Crystal; Space group; Case; Functional; Remark; Result; measured
Sr6PbSnO2; P4/mmm; -; GGA-PBE; doubtful: it includes the strain energy of another functional's geometry; formation energy from the elements -1.4 eV atom⁻¹; -
hexagonal strontium lead phosphide SrPbP; No. 187; -; GGA-PBEsol; doubtful: it includes the strain energy of another functional's geometry; formation energy from the elements -0.4 eV atom⁻¹; -
monoclinic yttrium indium nitride YInN2; No. 12; +2% [100] uniaxial strain, lateral dimensions fixed; MACE-MPA-0 (machine-learned potential); -; "E_strain 5.007 meV atom⁻¹; uniaxial stress (tension positive) 5.656 GPa"; -
orthorhombic YZnNi4 intermetallic; No. 65; -; GGA-PBE; -; lowest ω_opt(Γ) (< 0 if imaginary) 107.0 cm⁻¹; -
hexagonal Ta2AsP; No. 187; +1% [11-20] uniaxial strain; GGA-PBEsol; -; volume 16 Å^3/atom; -
rhombohedral scandium(III) oxide; No. 148; -; GGA-PBEsol; -; "mass density 3.753 g/cm3; average nearest-neighbor distance 2.055 Å; unit cell dimension a 5.371 Å; lattice constant c 14.65 Å; shortest interatomic distance involving Sc 2.040 Å"; Sc2O3 (cubic, Ia-3): density 3.864 g/cm³ (298 K)
tetragonal CoNiGeSi; No. 99; -; GGA-PBE; -; avg. Fermi velocity vF 3.607 10⁵ m/s; -
orthorhombic tantalum(V) oxide; No. 59; +2.25% biaxial strain parallel to (001); GGA-PBEsol; -; volume 14 Å^3/atom; unstrained Ta2O5 (Pmmm): volume 12.73 Å³/atom (diffraction)